In experiments on C (diamond, Fd-3m), the highest zone-centre phonon is 1332 cm⁻¹ (single crystal, T2g, Raman). According to PET-OMat-S (machine-learned potential), 4H diamond (C) (space group P63/mmc) (remark: without LO-TO splitting) has a highest optical phonon frequency at Γ of 1300 cm^-1.
According to GGA-PBE, orthorhombic Re4V (space group No. 69) (remark: without LO-TO splitting) has a highest optical phonon frequency at Γ of 273 cm^-1.
According to GGA-PBEsol, trigonal Al2GaB3As6 (space group No. 156) (remark: without LO-TO splitting) has a highest optical phonon frequency at Γ of 638 cm^-1.
According to GGA-PBEsol, monoclinic GeSiN2O (space group No. 9) (remark: without LO-TO splitting) has a highest optical phonon frequency at Γ of 979 cm^-1.
At the GGA-PBEsol level, trigonal ZrSiC2 (space group No. 156) (remark: without LO-TO splitting) shows a highest optical phonon frequency at Γ of 807 cm^-1.
At the GGA-PBEsol level, hexagonal K2SeO (space group No. 186) (remark: without LO-TO splitting) shows a highest optical phonon frequency at Γ of 546 cm^-1.
According to PBE+D3, Ge2CO2 (space group I-4m2) (remark: without LO-TO splitting) has a highest optical phonon frequency at Γ of 765 cm^-1.
At the PET-OMat-S (machine-learned potential) level, AgCuAl2 (space group Imm2) (remark: without LO-TO splitting) shows a highest optical phonon frequency at Γ of 318 cm^-1.
In the lab, unstrained BN (hexagonal, AA' stacking, P63/mmc) shows a highest zone-centre phonon of 1366 cm⁻¹ (Raman spectroscopy). According to rev-vdW-DF2, hexagonal boron nitride (BN) (space group No. 187) (-2.4% (0001) biaxial strain, out-of-plane dimension fixed) (remark: without LO-TO splitting) has a highest optical phonon frequency at Γ of 1481 cm^-1.
At the PET-OMAD-S (machine-learned potential) level, orthorhombic Nb7MoN8 (space group No. 47) (remark: without LO-TO splitting) shows a highest optical phonon frequency at Γ of 610 cm^-1.
According to MACE-MPA-0 (machine-learned potential), cubic vanadium(IV) carbide (VC) (space group No. 225) (at the lattice parameters of TiC) (remark: without LO-TO splitting) has a highest optical phonon frequency at Γ of 307 cm^-1.
Experiment gives Na2CO3 (C2/m) a highest zone-centre phonon of 1425 cm⁻¹ (film, 80 K, infrared absorption). According to GGA-PBEsol, monoclinic disodium carbonate (Na2CO3) (space group No. 12) (uniaxial strain ε = +2% along [001]) (remark: without LO-TO splitting) has a highest optical phonon frequency at Γ of 1437 cm^-1.
At the GGA-PBEsol level, trigonal Ga6P5As (space group No. 156) (+4.5% [0001]/[1-100] shear strain) (remark: without LO-TO splitting) shows a highest optical phonon frequency at Γ of 380 cm^-1.
According to SevenNet-0 (machine-learned potential), orthorhombic TaBiSr2O6 (space group No. 38) (remark: without LO-TO splitting) has a highest optical phonon frequency at Γ of 803 cm^-1.
At the SevenNet-l3i5 (machine-learned potential) level, monoclinic Sn4AgAu2Ni (space group No. 10) (remark: without LO-TO splitting) shows a highest optical phonon frequency at Γ of 177 cm^-1.
According to MACE-MPA-0 (machine-learned potential), PbSnS2 (space group Pmm2) (remark: without LO-TO splitting) has a highest optical phonon frequency at Γ of 138 cm^-1.
According to PET-OMAD-S (machine-learned potential), Al4P3As (space group Amm2) (remark: without LO-TO splitting) has a highest optical phonon frequency at Γ of 423 cm^-1.
According to GGA-PBE, a sheet of WSSe (+1% biaxial strain in its plane) (remark: without LO-TO splitting) has a highest optical phonon frequency at Γ of 398 cm^-1.
Measurements on unstrained InS (Pnnm) find a highest zone-centre phonon of 317.6 cm⁻¹ (single crystal, 300 K, Raman scattering). According to revPBE+D3(BJ), monoclinic indium(II) sulfide (InS) (space group No. 12) (+1% (001) biaxial strain, out-of-plane dimension fixed) (remark: without LO-TO splitting) has a highest optical phonon frequency at Γ of 291 cm^-1.
At the PET-MAD-S 1.6 (machine-learned potential) level, monoclinic InSc5N6 (space group No. 12) (remark: without LO-TO splitting) shows a highest optical phonon frequency at Γ of 620 cm^-1.
At the MACE-MPA-0 (machine-learned potential) level, trigonal Sn2ZnLi (space group No. 164) (remark: without LO-TO splitting) shows a highest optical phonon frequency at Γ of 370 cm^-1.
At the MACE-MPA-0 (machine-learned potential) level, monoclinic lutetium orthoniobate (LuNbO4) (space group No. 4) (remark: without LO-TO splitting) shows a highest optical phonon frequency at Γ of 733 cm^-1.
At the PET-OMAD-S+D3(BJ) (machine-learned potential) level, trigonal Ga7InSe8 (space group No. 156) (remark: without LO-TO splitting) shows a highest optical phonon frequency at Γ of 304 cm^-1.
At the PET-OMat-S (machine-learned potential) level, orthorhombic TiSnPb2S6 (space group No. 38) (remark: without LO-TO splitting) shows a highest optical phonon frequency at Γ of 429 cm^-1.